Simulation summary

Task: estimate the PET-OMat-S (machine-learned potential) result for Zn5Ir6Al [Immm].
Answer: volume 14 Å³/atom

Task: estimate the HSE06 hybrid DFT result for Rh4NiCu5 [P3m1].
Answer: net magnetic moment 0.2 μB/atom

Q: What does AM05 give for SnFe<sub>5</sub> [P4/mmm, #123] (remark: doubtful: it includes the strain energy of another functional's geometry)?
A: The formation energy is 0.1 eV/atom.

Q: What does HSE06+D3 give for silicon monotelluride [C2, #5] (uniaxial [100] strain of +0.5%)?
A: The theoretical band gap is 0.8 eV.
When unstrained SiTe (amorphous) is measured, the optical gap is 1.24 eV (mobility edge to mobility edge transition, pump-probe reflectivity).

Task: estimate the DFT (PBEsol) result for RhFeMnGe [F-43m, #216] ((111)-plane biaxial strain: -0.8%).
Answer: orbital moment of the most magnetic element 0.027 μB, energy relative to the unstrained cell 2.181 meV/atom and mean in-plane stress, positive in tension -3.476 GPa

Q: What does OFR2 give for Cu<sub>4</sub>Ti<sub>3</sub> [I4/mmm, #139] ((001)-plane biaxial strain: -2.4%)?
A: The density of states within about 0.2 eV of the Fermi level is 0.446 states/eV per atom, the spin polarisation near the Fermi level is 0.58 % and the largest spin moment on one atom is 0.383 μB.
As measured, unstrained Cu4Ti3 (I4/mmm) has an ordered moment of 0.17 μB (single crystal, for Ti, 5 K, single-crystal neutron diffraction).

Task: estimate the HSE06 hybrid DFT result for VTiO<sub>4</sub> [I-4m2, #119].
Answer: theoretical band gap 0.0 eV

Task: estimate the SevenNet-l3i5 (machine-learned potential) result for Ni<sub>5</sub>PtCoPd<sub>3</sub> [Pm, #6] ((001)-plane biaxial strain: -1.5%).
Answer: volume 13 Å³/atom

Task: estimate the MACE-MPA-0 (machine-learned potential) result for Cr6RuPd [Pm-3].
Answer: formation energy 0.2 eV/atom

Q: What does DFT-LDA give for Ga<sub>2</sub>Al<sub>4</sub>NiY [R-3m, #166] (remark: doubtful: it includes the strain energy of another functional's geometry)?
A: The formation energy is -0.4 eV/atom.

Q: What does r2SCAN meta-GGA give for BiGaRh<sub>2</sub>Nb<sub>2</sub> [I-42d, #122]?
A: The hole mass (harmonic mean over directions) is 0.545 m_e, the shear modulus (Hill average) is 63.34 GPa, the Young's modulus (Hill average) is 168.1 GPa, the elastic constant C11 is 236.9 GPa and the elastic constant C12 is 126.7 GPa.

Q: What does r2SCAN+SOC give for Zn<sub>2</sub>AgBa [R-3m, #166]?
A: The density of states within about 0.2 eV of the Fermi level is 0.628 states/eV per atom and the mean Fermi velocity is 5.321 10⁵ m/s.